Computed values

crystal; space group; system; functional; remark; result; lab value
tetragonal InRuSn₄; I4/mcm; -; PBEsol; -; wavenumber of the lowest-lying optical phonon at the Brillouin zone centre (negative if imaginary) 41.69 cm⁻¹; -
orthorhombic ordered Sn₀.₅Ge₀.₅Te; Pmn2₁; -; r2SCAN+rVV10; doubtful: the gap is so narrow that the bands may be crossed or inverted; theoretical lowest direct bandgap 0.483 eV; -
rhombohedral ordered GaP₀.₅Sb₀.₅; R3m; biaxial ε∥ = -1.2%, (112̄0) plane; PBE; -; "E(ε) − E(0) 3.042 meV per atom; average in-plane stress (tensile positive) -1.532 GPa"; -
cubic AlN; F4̄3m; biaxial ε∥ = +1.5%, (111) plane; PBEsol; without LO-TO splitting; maximum zone-center phonon frequency (no LO-TO splitting) 639 cm⁻¹; AlN (F-43m): highest zone-centre phonon = 646 cm⁻¹ (film, infrared spectroscopic ellipsometry)